Simulation summary

PBE+D3 gives α-NbO2 (I41/a) a low-frequency dielectric constant of 43.1. When it is measured, the static permittivity is 17.5 (low-temperature tetragonal, along c, 298 K, IR reflectance oscillator fit).
RPA gives AlB2-type ZrB2 (on the r2SCAN structure) (remark: from hcp Zr) an E_form of -1.06 eV atom⁻¹. Measurements on it find a formation enthalpy of -78 kcal/mol, or -1.13 eV/atom (C32, 298 K).
HSEsol gives TiOCl (Pmmn) a μ_spin(Ti) of 0.66 Bohr magnetons.
r2SCAN+D3 gives BiVO2(SeO3)2 (P2_1/c) a length of lattice vector a of 6.771 Å, a unit-cell parameter b of 7.109 Å, a c lattice constant of 27.122 Å and a β of 90.39 °.
r2SCANh predicts that 1:2 ordered perovskite Ba3MgNb2O9 has a low-frequency dielectric constant of 37.4. Experiment gives Ba3MgNb2O9 (P-3m1) a static permittivity of 32 (complex perovskite, ceramic, microwave frequency).
GGA-PBE predicts that chalcopyrite CdSnAs2 has a length of lattice vector a of 6.215 Å and a c lattice constant of 12.184 Å. In the lab, CdSnAs2 (I-42d) shows a = 6.09, c = 11.94 Å.
r2SCAN0 predicts that rhombohedral LaAlO3 (R-3c) has a theoretical lowest direct bandgap of 6.47 eV. In the lab, it shows a band gap of 5.6 eV (perovskite).
HSE06, corrected for spin-orbit coupling predicts that orthorhombic CaTa2O6 has a theoretical lowest direct bandgap of 5.09 eV.
r2SCANh predicts that CsLaP4O12 (P2_1) has an E_form of -2.70 eV atom⁻¹.
OFR2 predicts that PtAs2 (Pa-3) has a mean atomic volume of 17.9 Å3/atom. Measurements on it find a volume of 17.70 Å³/atom (diffraction).
vdW-DF3-opt2 gives ilmenite NaBiO3 (R-3) a length of lattice vector a of 5.633 Å and a c lattice constant of 15.864 Å. Experiment gives it a = 5.56, c = 16.02 Å (diffraction).
GGA-PBEsol predicts that CsCl-type NH4Cl (P-43m) has an incompressibility of 28 GPa. Experimentally, NH4Cl (solid, Pm-3m) has a bulk modulus of 17 GPa (single crystal, 250 K, single-crystal elastic constants).
RPBE gives aragonite-type SrCO3 a length of lattice vector a of 6.341 Å, a unit-cell parameter b of 5.224 Å and a c lattice constant of 8.580 Å. Measurements on it find a = 6.023 Å (powder X-ray diffraction, on the paper's own axes).
OFR2 gives rhombohedral Sb a polycrystalline shear modulus G of 28.9 GPa, an aggregate Young's modulus of 72.8 GPa, an isotropic Poisson's ratio of 0.260, an elastic stiffness coefficient c11 of 114 GPa, an elastic stiffness coefficient c12 of 37.2 GPa and an elastic stiffness coefficient c13 of 33.4 GPa. In experiments on it, the shear modulus is 20 GPa (trigonal), the Young's modulus is 77.9 GPa (as-cast), the Poisson's ratio is 0.251, the C11 is 101.3 GPa (single crystal, 295 K), the C12 is 34.5 GPa (single crystal, 295 K) and the C13 is 26.15 GPa (trigonal, single crystal).
rVV10 predicts that AlB2-type CrB2 has an elastic stiffness coefficient c33 of 431 GPa, an elastic stiffness coefficient c44 of 151 GPa and an elastic stiffness coefficient c66 of 231 GPa. Measurements on CrB2 (P6/mmm) find a C33 of 343.3 GPa (single crystal, 300 K, rectangular parallelepiped resonance), a C44 of 143.1 GPa (single crystal, 300 K, rectangular parallelepiped resonance) and a C66 of 233.2 GPa (single crystal, 300 K, rectangular parallelepiped resonance).
GGA-PBE predicts that D022 NbAl3 (I4/mmm) has a mean atomic volume of 16.0 Å3/atom.
HSE06+D3 gives beta-AgI (P6_3mc) a theoretical lowest direct bandgap of 2.52 eV. In the lab, it shows a band gap of 2.8 eV (wurtzite, 300 K).
OFR2 gives gamma′-Fe4N (Pm-3m) a μ_spin(Fe) of 3.03 Bohr magnetons. In the lab, it shows an ordered moment of 2.98 μB (γ' antiperovskite, for Fe, corner site Fe I).
revPBE+D3 gives long-period superstructure epsilon-Cu3Sn an E_form of 0.00 eV atom⁻¹. In the lab, Cu3Sn (ε) shows a formation enthalpy of -31 kJ/mol, or -0.081 eV/atom (298 K).
r2SCANh predicts that CuCd(SeO3)2 (P21/c) has a length of lattice vector a of 7.476 Å, a unit-cell parameter b of 10.465 Å, a c lattice constant of 7.282 Å and a β of 93.94 °.
HSE06 predicts that Sr2YTaO6 (P21/c) has an E_form of -3.29 eV atom⁻¹.
RPBE predicts that thio-LISICON Li4GeS4 has an E_form of -1.03 eV atom⁻¹.
GGA-PBE predicts that YAB (YAl3(BO3)4) has a vL of 9.03 km/s, a vT of 4.79 km/s and a T_Debye of 750 K. In experiments on it, the Debye temperature is 820 K (calorimetric, approximate, from specific heat at 1.5-25 K).
PBE0 gives columbite MnNb2O6 a μ_spin(Mn) of 4.24 Bohr magnetons.